formula  symmetry  system  theory  remark  atomic volume [Å3/atom]  expt.
Hf₅Ru₃  P4/mmm  -  HISS  -  18.0  -
Cu₂Ni₃Sn₂  Cm  -  PET-OMat-S (machine-learned potential)  -  15.5  -
TaMn₄Mo₅  P4/mmm  -  DFT-r2SCAN  doubtful  14.8  -
CdFeC2O6  R-3  spins ferromagnetic  r²SCAN+rVV10  -  10.4  -
Fe₄MnPdPt₄Ni₂  P4mm  -  PET-OMat-S (machine-learned potential)  -  13.5  -
Cr₆IrRh  Pm-3  -2% equibiaxial strain in (001)  DFT-PBEsol  -  11.8  -
InTe-II  -  uniaxial strain ∥ [110]: -1%  DFT (LDA)  -  28.0  unstrained InTe (Fm-3m): volume 29.22 Å³/atom (diffraction)
HfZr₅C₆  P6/mmm  -  TM  -  13.3  -
Hf₇AlC₂N₂  Pmm2  -  DFT-r2SCAN  -  15.2  -
LiGaSe2  Pccm  Pccm order with 50% unlike pairs  rev-vdW-DF2  -  23.5  LiGaSe2 (Pna21): volume 22.98 Å³/atom (diffraction)
Nb₃MoSe₂Te₆  P3m1  -  rev-vdW-DF2  -  25.0  -
Fe₄Pt₅Ni  P4/mmm  under 1.5 GPa  PET-OMat-S (machine-learned potential)  -  13.7  -